Calculated properties

1. In2Sn7 in P-31m, #162: PBEsol cell volume per atom 26.4 A^3/atom
2. CsTeSe3 in P2_1/c, #14: r2SCAN cell volume per atom 35.4 A^3/atom
3. δ-GaSe: PBEsol+D3(BJ) cell volume per atom 23.2 A^3/atom [observed: volume 24.41 Å³/atom (diffraction)]
4. Zn5CdBe2S4Te4 in Cm, #8: PET-OMAD-S+D3(BJ) (machine-learned potential) cell volume per atom 21.9 A^3/atom
5. Zr2Pd2InSb in I-42d: PET-OMAD-S (machine-learned potential) cell volume per atom 20.9 A^3/atom
6. Ba3Ni2RuIr3As6 in F222: PBEsol cell volume per atom 20.4 A^3/atom
7. Rb2CuAgZn2S4 in C2/m, #12: optB88-vdW cell volume per atom 23.9 A^3/atom
8. CuCd2AlSe4 in I-4, #82: B3PW91 cell volume per atom 25.4 A^3/atom
9. B4PAs2Sb in Cm, #8: PBEsol cell volume per atom 14.0 A^3/atom
10. YScAu2Ga2 in P-3m1, #164: PBEsol cell volume per atom 19.1 A^3/atom
11. Pd7AlGe2 in I4/mmm, #139: r2SCAN cell volume per atom 15.6 A^3/atom
12. FrAgSnF6 in P312, #149: SOGGA cell volume per atom 21.9 A^3/atom
13. Ni5Cu4 in I4/mmm, #139: EAM (force field) cell volume per atom 11.3 A^3/atom
14. Mg6SiCTe2 in Fm-3m, #225: r2SCAN cell volume per atom 21.2 A^3/atom
15. SrRhO6I in P312, #149: r2SCAN cell volume per atom 14.0 A^3/atom
16. GaNbO4 in Pnc2, #30: r2SCAN cell volume per atom 10.7 A^3/atom [observed: GaNbO4 (C2): volume 12.59 Å³/atom (diffraction)]
17. AlAsSiS in P3m1, #156: PET-MAD-S 1.6+D3(BJ) (machine-learned potential) cell volume per atom 22.1 A^3/atom
18. Ti2WRh in P4/mmm: PET-OMat-S (machine-learned potential) cell volume per atom 15.5 A^3/atom
19. WMoGe2 in P-6m2, #187: PBEsol cell volume per atom 15.6 A^3/atom
20. Rb3KZn2Pb2 in Pm, #6: PET-OMat-S (machine-learned potential) cell volume per atom 41.7 A^3/atom
21. Mn2Pt6Ni in Fmmm, #69: PBEsol (remark: not the ground state) cell volume per atom 14.0 A^3/atom
22. Li2ZnSi in P6_3/mmc, #194: PET-MAD-S 1.6 (machine-learned potential) cell volume per atom 15.8 A^3/atom [observed: Li2ZnSi (P-3m1): volume 16.06 Å³/atom (diffraction)]
23. Ag2CdP2S6 in C2/c, #15: r²SCAN+D3(BJ) cell volume per atom 21.3 A^3/atom
24. RbLiZnO2 in C2/m, #12: r²SCAN+D4 cell volume per atom 13.5 A^3/atom
25. AuInBi in P6_3mc, #186: r2SCAN cell volume per atom 26.7 A^3/atom
26. FeCo4Ni8 in C2/m, #12: PBEsol cell volume per atom 10.5 A^3/atom
27. Cs2RbKCd4Sb2As2 in P1, #1: r2SCAN cell volume per atom 33.3 A^3/atom
28. Hf3TiSe8 in P1: r2SCAN cell volume per atom 22.2 A^3/atom
29. CuTa2Sb3 in P-4m2, #115: PBEsol cell volume per atom 19.2 A^3/atom
30. In5AlAs2P2Sb2 in Pm: r2SCAN cell volume per atom 28.7 A^3/atom
31. Sr2CuAsO in P2_1/m, #11: r²SCAN+rVV10 cell volume per atom 20.9 A^3/atom
32. WCo in R-3m, #166: EAM (force field) cell volume per atom 14.4 A^3/atom